Calculated properties

Task: estimate the GGA-PBEsol result for monoclinic Mo1 W3 (space group P2/m).
Answer: V/N 16 A^3/atom

Task: estimate the r²SCAN result for monoclinic Hf1 O8 Ti3 (space group Cm) (+2% biaxial strain in the (100) plane).
Answer: calculated lowest direct band-gap energy E_dir 2.868 eV

Q: What does GGA-PBE give for rhombohedral Al4 Ga1 Sb5 (space group R3m)?
A: The m_e* is 0.05 mₑ.

In the lab, Fe (Im-3m) shows a C12 of 141 GPa (α, bcc, single crystal, 298 K), a C44 of 116.5 GPa (bcc, single crystal, 298 K), an ordered moment of 2.18 μB (for Fe, net of 3d and 4s parts, neutron diffraction), a Poisson's ratio of 0.293 (bcc), a longitudinal speed of sound of 5.95 km/s (polycrystal, 295 K) and a transverse speed of sound of 3240 m/s, or 3.24 km/s (298 K, Armco iron).
Q: What does GGA-PBE give for bcc iron (space group Im-3m)?
A: The elastic stiffness coefficient c12 is 156.6 GPa, the elastic stiffness coefficient c44 is 103.8 GPa, the largest single-site spin moment (m_max) is 2.194 μ_B, the VRH Poisson's ratio is 0.312, the v_L (polycrystal) is 6.239 km s⁻¹ and the polycrystalline transverse sound velocity is 3.264 km s⁻¹.

Experimentally, TiSi (Pnma) has a Young's modulus of 214.84 GPa.
Task: estimate the GGA-PBE result for orthorhombic titanium monosilicide (TiSi) (space group Cmmm).
Answer: average DOS within approximately ±0.2 eV of the Fermi level 0.523 states/eV per atom, Fermi-surface average of v_F 4.523 10⁵ m/s, shear modulus (VRH average) 47.07 GPa, VRH Young's modulus 126.0 GPa, VRH Poisson's ratio 0.339 and v_L (polycrystal) 6.711 km s⁻¹

Task: estimate the GGA-PBEsol result for orthorhombic Co2 Fe3 (space group Fmmm) (+2.25% biaxial strain in the (001) plane).
Answer: magnetic moment 2.2 μB/atom

Experimentally, Se (P3221) has a band gap of 1.74 eV (hexagonal, 300 K).
Task: estimate the LDA result for t-selenium.
Answer: calculated E_g 0.4 eV

Task: estimate the GGA-PBEsol result for rhombohedral C5 Hf4 Ta1 (space group R-3m) (+2% biaxial strain in the (10-10) plane, other dimensions held).
Answer: mean nearest-neighbor separation 2.285 Å, minimum distance from Hf to its nearest neighbors 2.293 Å and longest Hf–X distance (X = first-shell neighbor) 2.353 Å

Task: estimate the GFN1-xTB (tight binding) result for CoNi2Si6 (space group I4/mmm) (+1% biaxial strain in the (110) plane) (remark: doubtful: it relaxed to a cell whose proportions differ from the given one's by over 8%).
Answer: V/N 15 A^3/atom

In the lab, GaP (F-43m) shows a volume of 20.24 Å³/atom (diffraction).
Q: What does PET-MAD-S 1.6 (machine-learned potential) give for wurtzite GaP (space group P63mc)?
A: The V/N is 20 A^3/atom.

Task: estimate the GGA-PBE result for cubic titanium orthosilicate (TiSiO₄) (space group F-43m) (remark: without LO-TO splitting).
Answer: top zone-centre optical mode 1054 cm⁻¹

Task: estimate the GGA-PBEsol result for orthorhombic Bi1 Cl4 Tl1 (space group Cmmm).
Answer: ε_∞ (isotropic average) 4.148 and long-wavelength index of refraction (isotropic average) 2.037

Q: What does GGA-PBE give for PbNb2O6 (space group R3) (+0.5% biaxial strain in the (0001) plane)?
A: The strain component in the direction normal to (0001) is -0.045 %.

Q: What does GGA-PBE give for Mn6Rh6NiGa2 (space group Fd-3m)?
A: The magnetic moment is 1.6 μB/atom.

Task: estimate the GGA-PBE result for orthorhombic Fe4 O6 Pb1 Sr1 (space group Cmmm).
Answer: average DOS within approximately ±0.4 eV of the Fermi level 0.715 states/eV per atom and near-E_F spin polarization -57.16 %

Task: estimate the GGA-PBEsol result for tetragonal Bi2 Cd1 Mn1 (space group P4/nmm).
Answer: ΔH_f 0.3 eV/atom

Q: What does r²SCANh give for trigonal vanadium diiodide (VI₂) (space group P-3m1)?
A: The calculated E_g is 3.1 eV.

Task: estimate the GGA-PBEsol result for monoclinic Al2 As2 Ga1 P1 (space group Cm) (-0.75% biaxial strain in the (001) plane).
Answer: lattice parameter a 13.04 Å, cell length b 3.933 Å, c-axis length 5.627 Å, D_calc 3.871 g cm⁻³, mean nearest-neighbor separation 2.389 Å and minimum distance from P to its nearest neighbors 2.360 Å

Q: What does AM05 give for monoclinic O9 Pb3 Sn2 Ti1 (space group Pm) (+1.6% biaxial strain in the (001) plane)?
A: The m_e* is 0.46 mₑ.

Q: What does MACE-MPA-0 (machine-learned potential) give for ZrNb2TaN4 (space group Cm)?
A: The V/N is 11 A^3/atom.

Q: What does GGA-PBEsol give for rhombohedral As1 B1 In1 P1 (space group R3m)?
A: The elastic stiffness coefficient c44 is 42.13 GPa, the VRH Poisson's ratio is 0.267, the H_V (empirical estimate) is 6.841 GPa, the v_L (polycrystal) is 5.333 km s⁻¹, the polycrystalline transverse sound velocity is 3.008 km s⁻¹ and the Debye temperature from elastic constants is 372.1 K.

Q: What does PET-OMat-S (machine-learned potential) give for orthorhombic Ge1 Hg1 Mn2 (space group Pmmm) (remark: without LO-TO splitting)?
A: The top zone-centre optical mode is 219 cm⁻¹.

Task: estimate the GGA-PBEsol result for hexagonal Hf1 N2 Nb1 (space group P-6m2) (-1% uniaxial strain along [11-20]).
Answer: average DOS within approximately ±0.2 eV of the Fermi level 0.327 states/eV per atom, Fermi-surface average of v_F 4.750 10⁵ m/s, strain-induced change in total energy 1.528 meV atom⁻¹ and uniaxial normal stress (compression negative) -4.779 GPa

Task: estimate the GGA-PBEsol result for monoclinic As2 In5 P1 Sb2 (space group Cm) (-3.6% biaxial strain in the (010) plane).
Answer: longest As–X distance (X = first-shell neighbor) 2.644 Å and strain component in the direction normal to (010) 2.956 %